Calculated properties

Formula  Space group  Case  Method  Remark  Result  measured
gaseous Ga(NEt2)3  -  name: tris(diethylamido)gallium  ωB97X-D3(BJ)  -  Hirshfeld charge on Ga 0.53 e; Hirshfeld charge on each diethylamido ligand -0.17 e  -
amorphous SiO2 with 4.1 Si-CH3 per nm²  -  band of the rock of CH3 bonded to Si (the lower in wavenumber of 2 such; 2 modes per cell), 1.5 nm² cell  rev-vdW-DF2  not checked against measurements; one small patch, and a learned potential made the glass  infrared intensity I⊥ (per cell, field perpendicular to the surface plane) 1.3 km/mol  -
polar orthorhombic (Pca21) Hf0.5Zr0.5O2 with Ce on 6.25% of the cation sites  -  (111) film at 0% biaxial strain, one quasi-random Hf15Zr15Ce2O64 cell, lowest unconstrained path found for polarization reversal in 32 formula units  PBEsol  not checked against measurements  transition-state energy for polarization switching, relative to the initial polar state 44.3 meV per formula unit  -
hexagonal Au2InGa2  P6_3/mmc, No. 194  -  RPBE  -  a 4.374 Å; lattice constant c 13.2251 Å  a = 4.205, c = 12.967 Å (powder X-ray diffraction)
amorphous In2O3  -  In atom (bonded to 5 O; to 6 O without the defect; 2.59 Å from the defect) at an O vacancy (charge +2; the missing O was bonded to 4 In; nearest metals In at 1.9 Å, In at 2.3 Å, In at 2.6 Å, In at 2.8 Å and In at 3.0 Å)  r2SCAN  not checked against measurements; a learned potential made the glass; without the cell's charged background, about 0.2 eV higher per unit of positive charge; with the core hole its sign may differ  In 1s XPS binding energy shift (initial-state approximation) referenced to the mean of all In sites in the defect-free film 0.34 eV; defect-induced initial-state shift in the In 1s binding energy of the same atom -0.21 eV  -
amorphous InGaZnO4 with a low mass density of 4.75 g cm⁻³  -  In atom (with a share of the trapped electrons; neighbours O at 2.11, 2.21, 2.24 and 2.25 Å; nearest metal Zn at 2.58 Å; 1.52 Å from the defect) at an O vacancy (charge 0; the missing O was bonded to 1 In, 1 Ga and 1 Zn; nearest metals In at 1.5 Å, Zn at 1.7 Å, Ga at 2.7 Å, Zn at 2.9 Å and Zn at 3.5 Å)  r2SCAN  such values missed their lab check, which had only other elements; a learned potential made the glass; includes a lasting rearrangement of the glass  nuclear quadrupole interaction constant C_Q(¹¹⁵In) -236 MHz; asymmetry parameter η of the electric field gradient tensor 0.55  -
clean Cu(111) surface after addition of 9.1 Br/nm²  -  recoil ejection of Br from the surface, kick along the outward normal to the Br atom, which has 1 Br-Cu bond to the surface and is outermost, 0.66 nm² cell at 0 K, one trajectory after a recoil of 2.922 eV  r2SCAN molecular dynamics  -  ΔE_pot(t = 22.33 fs) 0.56 eV; ΔE_pot(t = 42.46 fs) 1.08 eV; ΔE_pot(t = 71.3 fs) 1.56 eV; ΔE_pot(t = 106.13 fs) 1.88 eV; ΔE_pot(t = 147.98 fs) 2.10 eV  -
CH3CCH on Mo/N-terminated β-Mo2N(001)  -  -  detailed balance with unit sticking on r2SCAN+rVV10//rev-vdW-DF2  the same calculation in rev-vdW-DF2 missed its lab check on binding energies  common logarithm of the desorption rate coefficient k_des in s⁻¹ at 200 °C -14.0; common logarithm of the desorption rate coefficient k_des in s⁻¹ at 300 °C -8.4; common logarithm of the desorption rate coefficient k_des in s⁻¹ at 400 °C -4.6  -
an isolated pair of neutral Mg and Sc atoms  -  lowest electronic state found, spin-unrestricted  scalar-relativistic ωB97M-V  unlike r2SCAN's  net number of unpaired electrons at 0.9 Å 1; net number of unpaired electrons at 1.8 Å 3; net number of unpaired electrons at 2 Å 3; net number of unpaired electrons at 2.8 Å 1  -
bulk solid phase of ZnCl2  Pna21  etch reaction ZnCl2(s) + 2 Hacac(g) → Zn(acac)2(g) + 2 HCl(g)  RPBE//r2SCAN+rVV10  only r2SCAN+rVV10 has a lab check's verdict  overall reaction energy per atom removed 1.13 eV  -
cubic rocksalt (B1) Zn0.67Mg0.33O doped with tin on 2.08% of the cation sites, charge-balanced by vacancies on 2.08% of the cation sites  -  stress-free, one quasi-random Zn30Mg16SnO48 cell  LDA  the same calculation in r2SCAN+rVV10 missed its lab check  energy above the wurtzite phase 9.4 meV per formula unit  -
gaseous AlBrI  -  name: bromoiodoaluminium  ωB97X-D3(BJ)  -  Hirshfeld charge on Al 0.32 e; Hirshfeld charge on Br -0.18 e; Hirshfeld charge on I -0.14 e; integrated spin density on the Al atom (Hirshfeld partitioning) 0.72; integrated spin density on the Br atom (Hirshfeld partitioning) 0.12; integrated spin density on the I atom (Hirshfeld partitioning) 0.16  -
the gas-phase dissociative ionization e⁻ + SiCl2(SH) → SiCl2 + SH⁺ + 2 e⁻  -  -  CCSD(T)//ωB97X-D3(BJ)  not checked against measurements  thermodynamic threshold (T = 0 K) 12.30 eV  -
GaN(0001) with NH3 on one quarter of the topmost Ga atoms and NH2 on all the others  -  band of the wag of NH2 bonded to Ga (mixed with the torsion of NH3 bonded to Ga; the 2nd highest in wavenumber of 3 such; 3 modes per cell), 1.0 nm² cell  r2SCAN+rVV10  the slab has an unscreened polarization field  intensity-weighted mean harmonic frequency 636 1/cm; harmonic wavenumber with deuterium substituted for hydrogen 459 1/cm  -
cubic silicon carbide (SiC)  F-43m, No. 216  Sb_Si at the (111) intrinsic stacking fault, charge +1, relative to its site in the bulk on the polar fault's lower-energy side  HSE06 on r2SCAN geometries (VASP)  not checked against measurements; uncertain by about 0.01 eV from the potential step across the fault  E_site at d = 0.3 Å from the fault center (cation-face side, hexagonal layer) 0.103 eV; relative energy of the site in a hexagonally stacked layer 2.2 Å from the fault centre towards the anion-terminated face 0.207 eV; segregation energy in a cubic-stacked layer 2.8 Å from the fault centre towards the cation face 0.024 eV  -
an adlayer of NH2 on Mo/Si-terminated tetragonal MoSi2(110)  -  1.25 nm² cell  r2SCAN+rVV10//rev-vdW-DF2  not checked against measurements; the surface itself rearranges  integral formation energy per adsorbate at 11.2 nm⁻², NH3(g)/H2(g) references -0.37 eV; integral formation energy per adsorbate at 12.8 nm⁻², NH3(g)/H2(g) references -0.28 eV; integral formation energy per adsorbate at 14.4 nm⁻², NH3(g)/H2(g) references -0.06 eV  -